Simulation summary

[r²SCAN+rVV10] PdTeBr (P2_1/m): volume = 24.4 Å³ per atom
[r²SCAN+U+rVV10] WSF4 (Pca21): volume = 17.3 Å³ per atom; vs experiment: volume = 18.40 Å³/atom (diffraction)